Computed values

1. double perovskite La$_{2}$FeCrO$_{6}$ (space group P2$_{1}$/c, #14): r2SCAN+U density 6.66 g/cm³, energy above competing phases 4 meV/atom
2. monoclinic MgAl$_{2}$Se$_{4}$ (space group Pm, #6): r2SCAN+rVV10 density 3.71 g/cm³, energy above competing phases 60 meV/atom, cohesive energy 3.96 eV/atom
3. Cu2InGaS4 (space group I-4): r2SCAN net moment 0.0 μB per atom
4. orthorhombic ZnGa(CN$_{2}$)N (space group P222$_{1}$, #17): r2SCAN+rVV10 net moment 0.0 μB per atom
5. monoclinic SrNb$_{2}$O$_{5}$ (space group P2/m, #10), spin polarization neglected: r2SCAN volume 13 Å³ per atom
6. orthorhombic Cu$_{2}$VO$_{5}$ (space group Pnma, #62): r2SCAN density 4.53 g/cm³, cohesive energy 4.77 eV/atom
7. orthorhombic CaN$_{2}$ (space group Cmcm, #63): r2SCAN theoretical band gap 0.0 eV
8. hexagonal Mg$_{3}$(BO$_{3}$)(OH)$_{3}$ (space group P$\bar{6}$m2, #187): r2SCAN+rVV10 net moment 0.0 μB per atom
9. orthorhombic In$_{5}$Si$_{2}$ (space group Cmcm, #63): r2SCAN net moment 0.0 μB per atom
10. tetragonal Sc$_{2}$Co$_{2}$Pd$_{2}$CdIn (space group P4mm, #99), (112)-oriented surface: r2SCAN surface energy 1.5 J/m²
11. hexagonal WN (space group P6$_{3}$/mmc, #194): r2SCAN energy of formation 0.1 eV per atom [experiment: WN (phase not stated): formation enthalpy = -24 kJ/mol]
12. monoclinic CoInF$_{7}$ (space group P2$_{1}$, #4): r2SCAN+U+rVV10 net moment 0.0 μB per atom
13. monoclinic Ag$_{2}$Al$_{2}$Te$_{3}$S (space group C2, #5): r2SCAN+rVV10 bulk modulus 52 GPa
14. Na3BiNi2O6 (space group C2/m): r2SCAN+U largest atomic moment 1.70 μB, magnetisation 0.00 T, lead of parallel spins over the best other order -1 meV per magnetic atom [experiment: ordered moment = 2.16 μB (for Ni, 2 K, saturation magnetisation per Ni above 8.3 T)]
15. monoclinic Ca$_{2}$SnS$_{4}$ (space group P2$_{1}$/m, #11), spin polarization neglected: r2SCAN+rVV10 density 3.41 g/cm³, cohesive energy 4.33 eV/atom [experiment: Ca2SnS4 (orthorhombic, Pnma): density = 2.9256 g/cm³ (calculated from X-ray cell)]
16. Sc6Ir2B (space group P4/mmm): r2SCAN density 6.05 g/cm³, energy above competing phases 273 meV/atom, cohesive energy 5.46 eV/atom, states at Fermi level 0.80 per eV per atom
17. cubic Cu$_{3}$MoO$_{6}$ (space group Pa$\bar{3}$, #205): r2SCAN volume 12 Å³ per atom
18. cubic Mn$_{3}$GaC (space group Pm$\bar{3}$m, #221), double counting: fixed, bands: r2scan, kelvin: 600: r2SCAN+DMFT at 600 K with a fixed double counting, paramagnetic paramagnet's gap by DMFT 0.0 eV, instantaneous local moment by DMFT 2.76 μB
19. NaSr5Ti4V2N12 (space group P4mm): PBEsol energy of formation -1.3 eV per atom
20. orthorhombic MgNiFeSnSe$_{4}$ (space group Pmma, #51): r2SCAN+rVV10 energy of formation -0.6 eV per atom
21. monoclinic Cs$_{3}$SiTe$_{3}$ (space group C2/m, #12): HSE06 theoretical band gap 2.5 eV
22. trigonal FeTi$_{3}$S$_{6}$ (space group P$\bar{3}$1c, #163): r2SCAN largest atomic moment 3.30 μB, magnetisation 0.15 T, size of the spin polarisation at Fermi level 49 %, lead of parallel spins over the best other order 23.2 meV per magnetic atom [experiment: FeTi3S6 (phase not stated): saturation moment per atom = 0.21 μB (saturation moment, per intercalated metal atom)]
23. trigonal Li$_{2}$Mg$_{3}$VMo$_{6}$N$_{12}$ (space group P$\bar{3}$1m, #162), double counting: fixed, bands: r2scan, kelvin: 600: r2SCAN+DMFT at 600 K with a fixed double counting, paramagnetic paramagnet's gap by DMFT 0.0 eV, paramagnet's largest lasting local moment along one axis by DMFT 1.01 μB, largest instantaneous local moment along one axis by DMFT 1.81 μB
24. trigonal NiZnP$_{2}$ (space group P$\bar{3}$m1, #164): a learned potential, quasi-harmonic to first order, on a structure that the potential relaxed and DFT didn't mean linear thermal expansion at 300 K by a learned potential 15.1 10⁻⁶/K, mean Grüneisen parameter at 300 K by a learned potential 2.01, thermal pressure coefficient at 300 K by a learned potential 5.27 MPa/K, thermal expansion along a at 300 K by a learned potential 9.8 10⁻⁶/K, thermal expansion along b at 300 K by a learned potential 9.8 10⁻⁶/K, thermal expansion along c at 300 K by a learned potential 25.6 10⁻⁶/K